Computed values

compound & space group & case & theory & remark & result & experiment \\
\hline
6H-CSi & #186 & under biaxial strain of +4.5% in the (0001) plane & HSE06@PBE & - & calculated E_g^dir 3.991 eV & unstrained CSi (cubic, F-43m): smallest direct gap 6.0 eV (300 K) \\
orthorhombic tantalum niobium oxide (TaNbO4) & #31 & - & SevenNet-0 (machine-learned potential) & - & K_0 195 GPa & - \\
HfPtS4 & P2/m & -3% uniaxial strain along [001] & LDA & - & atomic volume 18.7 Å³/atom & - \\
rock-salt CaS & - & under uniaxial strain of +2% in the [001] direction & PBE & - & E(ε) − E(0) 2.957 meV per atom; σ (uniaxial, tension positive) 2.043 GPa & - \\
PtZrSSe3 & - & sheet, -0.75% biaxial strain in its plane & PBEsol & doubtful & VBM depth below vacuum 5.31 eV & - \\
NaCl-type CsI & - & under biaxial strain of -3% in the (001) plane & PBE & - & calculated E_g^dir 3.940 eV & CsI (Pm-3m): band gap 6.14 eV (at 9 K, by three-photon spectroscopy, on a single crystal) \\
Ba2CaMoO6 & Fm-3m & - & SevenNet-0 (machine-learned potential) & - & lowest ω_opt(Γ) (< 0 if imaginary) -68.76 1/cm & - \\
orthorhombic Cd2SSn2Te3 & #47 & - & PBEsol & - & formation energy from the elements -0.31 eV/atom & - \\
orthorhombic intermetallic AgCuSn8 & #21 & - & AM05 & - & DOS near E_F (about ±0.2 eV) 0.418 states/eV per atom & - \\
AuCu2Bi3 & P-3m1 & - & PBE & - & DOS near E_F (about ±0.4 eV) 0.461 states/eV per atom & - \\
tetragonal magnesium cadmium tin oxide (Mg2CdSnO4) & #99 & - & rev-vdW-DF2 & - & formation energy from the elements -1.78 eV/atom & - \\
Co2InSb & C2/m & -4.5% biaxial strain in the (100) plane, other dimensions held & PBEsol & - & DOS near E_F (about ±0.2 eV) 0.794 states/eV per atom; E(ε) − E(0) 75.96 meV per atom; average in-plane stress (σ_xx + σ_yy)/2 (tensile > 0) -18.71 GPa & - \\
HfNbSe4 & - & sheet & PBEsol & - & average nearest-neighbor distance 2.608 Å; thickness d from the bottommost to the topmost atom 3.268 Å; lattice constant a 3.548 Å; unit cell dimension b 6.174 Å; mean bond length between the Nb site and its 6 nearest neighbours 2.603 Å & - \\
CaTiO2Se & P3m1 & - & HSE06 & - & calculated bandgap energy 1.57 eV & - \\
tetragonal AsBaCa2P & #99 & - & WC & - & conduction-band effective mass 0.30 m₀ & - \\
monoclinic Ge3Si5 & #8 & under uniaxial strain of +1.5% in the [100] direction & PBEsol & doubtful: the gap is so narrow that the bands may be inverted & hole eff. mass (directional harmonic avg.) 0.143 m₀ & - \\